Calculations on PtCuLa4Ba2O10 in Cmmm with r2SCAN+U yield a field gradient Vzz (Ba) of -5.47 ×10²¹ V/m², a field gradient's asymmetry (Ba) of 0.61, a quadrupole coupling size (Ba) of 31.2 MHz, a highest NQR line (Ba) of 16.6 MHz, a field gradient Vzz (Cu) of -1.81 ×10²¹ V/m² and a field gradient's asymmetry (Cu) of 0.62.
With r2SCAN, we obtain for Ag2PdSr8 in C2/m a states at the Fermi level per eV per atom of its element (Sr 4d) of 0.69, a states at the Fermi level per eV per atom of its element (Pd 4d) of 0.046 and a states at the Fermi level per eV per atom of its element (Ag 4d) of 0.022.
Calculations on VW2Se4S2 in P3m1 with r2SCAN+rVV10 yield a states at the Fermi level of 0.11 per eV per atom.
Calculations on Ga3Ti10As3 in P-62m with r2SCAN yield an electrons per atom (filled shells, As 4s) of 1.5, a band centre from the Fermi level (filled shells, As 4s) of -12.23 eV, an electrons per atom (filled shells, As 4p) of 3.8 and a band centre from the Fermi level (filled shells, As 4p) of -4.29 eV.
With r2SCAN+U, we obtain for LuCuB5O10 in Ibam a magnetisation of 0.071 T.
With r2SCAN + SOC, we obtain for Sn2InBr5 in I4/mcm a valence spin splitting of 0.00 meV, a valence spin splitting coefficient α of 0.00 eV Å, a conduction spin splitting of 0.00 meV and a conduction spin splitting coefficient α of 0.00 eV Å.
Calculations on C10H14N2O4S in P-1 with r2SCAN+rVV10 yield an energy above hull of 182 meV/atom, a cohesive energy of 4.66 eV/atom and a density of 1.45 g/cm³.
Calculations on CoLaBaO4 in P2_12_12_1 with r2SCAN+U yield a calculated least direct gap of 1.81 eV.
With r2SCAN shifted to the HSE06 gap + SOC, we obtain for SrN2I2 in C2/m a refractive index at long wavelengths of 1.72, an electronic permittivity of 2.94, a refractive index at 589 nm of 1.75, a birefringence at long wavelengths of 0.074, a birefringence at 589 nm of 0.079 and a Abbe number of 27.
With r2SCAN, we obtain for SnPd3Sc4 in R-3m a colour CIELAB (L*) of 69, a colour CIELAB (a*) of 4, a colour CIELAB (b*) of 6 and a colour CIELAB (C*) of 8.
With r2SCAN, we obtain for CuLiSe in Pnma an electrons per atom (filled shells, Cu 3d) of 9.8, a band centre from the valence band top (filled shells, Cu 3d) of -2.40 eV, an electrons per atom (filled shells, Se 4p) of 5.1 and a band centre from the valence band top (filled shells, Se 4p) of -3.84 eV.
Calculations on Ni3Sc2 in Immm with r2SCAN yield an interband ε2 (3 eV) of 14 and an interband ε2 (5 eV) of 6.9.
With r2SCAN, we obtain for Rh4Mg3Lu in R-3m an electrons per atom (filled shells, Lu 5d) of 2.3, a band centre from the Fermi level (filled shells, Lu 5d) of -2.60 eV, an electrons per atom (filled shells, Lu 4f) of 14, a band centre from the Fermi level (filled shells, Lu 4f) of -3.68 eV, an electrons per atom (filled shells, Rh 4d) of 8.7 and a band centre from the Fermi level (filled shells, Rh 4d) of -1.95 eV.
Calculations on ZnLa2CaN in P4/mmm with r2SCAN+rVV10 yield a unscreened plasma energy of free electrons of 3.70 eV, a least unscreened plasma energy over polarisations of 3.56 eV, a lowest plasmon of 7.58 eV, a sunlight absorbed by an opaque piece of 49 %, a daylight through a 10 nm film of 36 % and a width of hyperbolic range of 0.00 eV.
With HSE06, we obtain for β-LiAsSe2 a calculated band gap of 1.28 eV. Experimentally, it has a band gap of 1.06 eV (powder).
With r2SCAN, we obtain for PtNi4Fe in Cmmm a plasma frequency of 5.88 eV, a rms Fermi velocity of 4.95 ×10⁵ m/s, a resistivity times mean free path of 9.07 ×10⁻¹⁶ Ω m², a lowest plasma frequency of 5.69 eV, a highest plasma frequency of 5.98 eV and a resistivity times mean free path along best axis of 8.01 ×10⁻¹⁶ Ω m².